| Formula | Space group | Case | Functional | Remark | Result | experimental value |
|---|---|---|---|---|---|---|
| ZnGaPS | #160 | neutral gallium vacancy, 28-atom cell | PBEsol+D3(BJ) | doubtful: the moment doesn't fit the electron count, so bands are partly filled on this k-mesh | calculated widest DOS gap near the Fermi level EF 1.292 eV; calculated energy separation between the highest filled and lowest empty states 0.000 eV | - |
| O-form P2O5 | - | neutral oxygen vacancy (site 2 of 3), 42-atom cell | HSE06@PBE | - | calculated widest DOS gap near the Fermi level EF 5.631 eV; calculated energy separation between the highest filled and lowest empty states 5.631 eV | undoped P2O5 (amorphous): optical gap 8.6 eV (UV absorption edge) |
| ZnSiN2 | #160 | carbon incorporated on the nitrogen sublattice (next to 3 Si and 1 Zn), 1 in 14 | GGA-PBEsol | - | calculated widest DOS gap near the Fermi level EF 1.314 eV; calculated energy separation between the highest filled and lowest empty states 0.000 eV | - |
| silver yttrium oxide AgYO2 | #194 | neutral copper at an interstitial site, 32-atom cell | GGA-PBEsol | - | calculated widest DOS gap near the Fermi level EF 1.784 eV; calculated energy separation between the highest filled and lowest empty states 0.000 eV | - |
| Ag2ZnSiO4 | #7 | germanium incorporated on the silicon sublattice, 1 in 4 | HSE06@PBE | - | calculated widest DOS gap near the Fermi level EF 1.992 eV; calculated energy separation between the highest filled and lowest empty states 1.992 eV | - |
| zinc blende GaN | #216 | neutral native nitrogen interstitial, 32-atom cell | GGA-PBE | doubtful | calculated widest DOS gap near the Fermi level EF 0.877 eV | undoped GaN (zincblende, F-43m): band gap 3.3 eV (low temperature) |
| Mg2SnSiN4 | #82 | neutral silicon-on-tin antisite, 40-atom cell | HSE06@PBE | - | calculated widest DOS gap near the Fermi level EF 3.346 eV; calculated energy separation between the highest filled and lowest empty states 3.346 eV | - |
| aluminum gallium oxide Al3GaO6 | #8 | - | GGA-PBEsol | - | calculated widest DOS gap near the Fermi level EF 3.908 eV; calculated energy separation between the highest filled and lowest empty states 3.908 eV | Al3GaO6 (alloy, R-3c): band gap 7.88 eV (film, XPS energy-loss onset) |
| indium gallium aluminum nitride In3GaAl2N6 | #156 | neutral aluminum-on-indium antisite (site 2 of 3), 36-atom cell | HSE06@PBE | - | calculated widest DOS gap near the Fermi level EF 1.763 eV; calculated energy separation between the highest filled and lowest empty states 1.763 eV | - |
| O3-LiCoO2 | - | under +2% of biaxial strain in the (0001) plane | r²SCAN+rVV10 | - | calculated widest DOS gap near the Fermi level EF 1.725 eV; calculated energy separation between the highest filled and lowest empty states 1.725 eV | - |
| ZnZrF6 | Fm-3m | - | HSE | - | calculated widest DOS gap near the Fermi level EF 8.798 eV; calculated energy separation between the highest filled and lowest empty states 8.798 eV | - |
| Sn2SeS3 | - | isolated sheet | HSE06@PBE | - | calculated widest DOS gap near the Fermi level EF 1.940 eV; calculated energy separation between the highest filled and lowest empty states 1.940 eV | - |
| Ge2As2Te5 | P-3m1 | neutral As vacancy, 36-atom cell | rev-vdW-DF2 | - | calculated widest DOS gap near the Fermi level EF 0.359 eV; calculated energy separation between the highest filled and lowest empty states 0.000 eV | - |
| scandium zinc indium oxide Sc3Zn2InO8 | #8 | neutral zinc vacancy (site 1 of 2), 28-atom cell | PBE0 | - | calculated widest DOS gap near the Fermi level EF 2.528 eV; calculated energy separation between the highest filled and lowest empty states 2.067 eV; total magnetic moment per cell 2 μB; highest spin moment of any atom 0.606 μB | - |
| hafnium tin sulfide HfSnS4 | #74 | neutral hafnium-on-tin antisite, 24-atom cell | HSE06@PBE | - | calculated widest DOS gap near the Fermi level EF 1.014 eV; calculated energy separation between the highest filled and lowest empty states 1.014 eV | - |
| SnGe3SSe3 | #6 | - | r²SCANh | - | calculated widest DOS gap near the Fermi level EF 1.380 eV; calculated energy separation between the highest filled and lowest empty states 1.380 eV | - |
| γ-Sn3N4 | - | neutral tin vacancy (4-fold site), 28-atom cell | WC | - | calculated widest DOS gap near the Fermi level EF 0.272 eV; calculated energy separation between the highest filled and lowest empty states 0.000 eV | undoped Sn3N4 (Fd-3m): band gap 1.6 eV (powder, soft X-ray absorption and emission spectroscopy) |
| Mg2Zn3S5 | Cm | - | GGA-PBEsol | - | calculated widest DOS gap near the Fermi level EF 2.285 eV; calculated energy separation between the highest filled and lowest empty states 2.285 eV | - |
| barium zirconium lead oxide Ba2ZrPbO6 | #87 | nitrogen incorporated on the oxygen sublattice (4-fold site), 8.33% N | GGA-PBEsol | doubtful | calculated widest DOS gap near the Fermi level EF 0.883 eV | - |
| WMoSSe3 | #156 | - | PBE0 | - | calculated widest DOS gap near the Fermi level EF 1.915 eV; calculated energy separation between the highest filled and lowest empty states 1.915 eV | - |
| gold lanthanum oxide AuLaO2 | #194 | - | RPBE | - | calculated widest DOS gap near the Fermi level EF 2.701 eV; calculated energy separation between the highest filled and lowest empty states 2.701 eV | - |
| InGa3Se3S | P3m1 | neutral Se vacancy (site 1 of 3), 32-atom cell | optB88-vdW | - | calculated widest DOS gap near the Fermi level EF 0.571 eV; calculated energy separation between the highest filled and lowest empty states 0.571 eV | - |
| Ga3PAs2 | #156 | under +0.5% of biaxial strain in the (0001) plane ({111} on the underlying cubic axes) | r²SCAN | - | calculated widest DOS gap near the Fermi level EF 0.990 eV; calculated energy separation between the highest filled and lowest empty states 0.990 eV | - |
| ZrO2 | P42/nmc | Nb substituting for Zr, under -0.5% of biaxial strain in the (001) plane, 25% Nb | GGA-PBEsol | - | calculated widest DOS gap near the Fermi level EF 3.255 eV; calculated energy separation between the highest filled and lowest empty states 0.000 eV | undoped ZrO2 (tetragonal, P42/nmc): band gap 5.8 eV |
| GeSb2SeTe3 | - | bromine incorporated on the selenium sublattice in a sheet, 1 in 4 | GGA-PBEsol | - | calculated widest DOS gap near the Fermi level EF 0.695 eV; calculated energy separation between the highest filled and lowest empty states 0.000 eV | - |
| Ge7Si3 | #8 | - | GFN1-xTB (tight binding) | - | calculated widest DOS gap near the Fermi level EF 0.217 eV; calculated energy separation between the highest filled and lowest empty states 0.217 eV | - |
| tungsten molybdenum oxide WMoO6 | #38 | neutral hydrogen at an interstitial site, 32-atom cell | rev-vdW-DF2 | - | calculated widest DOS gap near the Fermi level EF 0.392 eV; calculated energy separation between the highest filled and lowest empty states 0.000 eV | - |
| titanium nickel aluminum antimonide Ti2Ni2AlSb | #160 | - | LDA | - | calculated widest DOS gap near the Fermi level EF 0.507 eV; calculated energy separation between the highest filled and lowest empty states 0.507 eV | - |
| tungsten oxide WO3 | #63 | tantalum incorporated on the tungsten sublattice, under +2.4% of biaxial strain in the (010) plane, 12.5% Ta | GGA-PBE | - | calculated widest DOS gap near the Fermi level EF 1.331 eV; calculated energy separation between the highest filled and lowest empty states 0.000 eV | undoped WO3 (P21/c): band gap 2.7 eV (indirect) |
| indium gallium aluminum phosphide In3Ga2AlP6 | #156 | neutral phosphorus vacancy (site 5 of 6), 36-atom cell | r²SCAN | doubtful | calculated widest DOS gap near the Fermi level EF 0.543 eV | - |
| argutite (GeO2) | - | - | PBE+D3(BJ) | - | calculated widest DOS gap near the Fermi level EF 1.229 eV; calculated energy separation between the highest filled and lowest empty states 1.229 eV | band gap 4.68 eV (rutile, 10 K, optical absorption) |
| SnGeSSe | #160 | neutral native tin interstitial, 28-atom cell | HSE | - | calculated widest DOS gap near the Fermi level EF 0.236 eV; calculated energy separation between the highest filled and lowest empty states 0.236 eV | - |